DFT results

rhombohedral C2HfNb (R-3m, rhombohedral) was studied in DFT (PBEsol), where its atomic volume equals 12 Å3/atom.
Within DFT (PBE), rhombohedral ordered Hf0.2Ti0.8N (R-3m, rhombohedral) is found to have an atomic volume of 10 Å3/atom.
tetragonal Al2O6SrZr (P4/mmm, tetragonal) was studied in DFT-LDA, where its atomic volume equals 10 Å3/atom.
C15 Laves phase BaPd2 (Fd-3m, cubic) was studied in r2SCAN+rVV10, where its atomic volume equals 21 Å3/atom.
trigonal Cd2MgO4Zn (P3m1, trigonal) (ε_biax = -0.5% in the (11-20) plane) was studied in MACE-MPA-0 (machine-learned potential), where its atomic volume equals 14 Å3/atom.
MgSiO3 (Pbcn) (-1.2% biaxial strain in the (001) plane) was studied in PET-OMAD-S+D3(BJ) (machine-learned potential), where its atomic volume equals 10 Å3/atom. As measured, unstrained MgSiO3 (Pbcn) has a volume of 10.75 Å³/atom (diffraction).
rhombohedral Co14ErMn3Sm (R3m, rhombohedral) was studied in DFT (PBE), where its atomic volume equals 13 Å3/atom.
Within DFT (PBEsol), orthorhombic CoTe2Zn (Pmmm, orthorhombic) is found to have an atomic volume of 20 Å3/atom.
Within DFT (PBE), tetragonal Al2Bi3FeO9 (P4/mmm, tetragonal) is found to have an atomic volume of 11 Å3/atom.
Within PET-OMAD-S (machine-learned potential), orthorhombic tantalum(V) oxide (Cmmm, orthorhombic) (ε_biax = -1.6% in the (001) plane) is found to have an atomic volume of 13 Å3/atom. When unstrained Ta2O5 (Pmmm) is measured, the volume is 12.73 Å³/atom (diffraction).
rocksalt calcium sulphide was studied in DFT-LDA, where its atomic volume equals 22 Å3/atom. Experiment gives it a volume of 23.03 Å³/atom (diffraction).
Within PET-OMat-S (machine-learned potential), monoclinic NiPt3Si4 (Pm, monoclinic) (ε_biax = +2% in the (001) plane) is found to have an atomic volume of 15 Å3/atom.
cubic KLaNbO6Ti (F-43m, cubic) was studied in DFT (PBEsol), where its atomic volume equals 12 Å3/atom.
monoclinic Nb2Se7TeW2 (Pm, monoclinic) was studied in optB88-vdW, where its atomic volume equals 23 Å3/atom.
rhombohedral AsCaTe3 (R-3, rhombohedral) was studied in PBE+D3(BJ), where its atomic volume equals 33 Å3/atom.
h-tungstic oxide (P6/mmm, hexagonal) was studied in DFT-LDA, where its atomic volume equals 15 Å3/atom. Measurements on it find a volume of 14.99 Å³/atom (diffraction).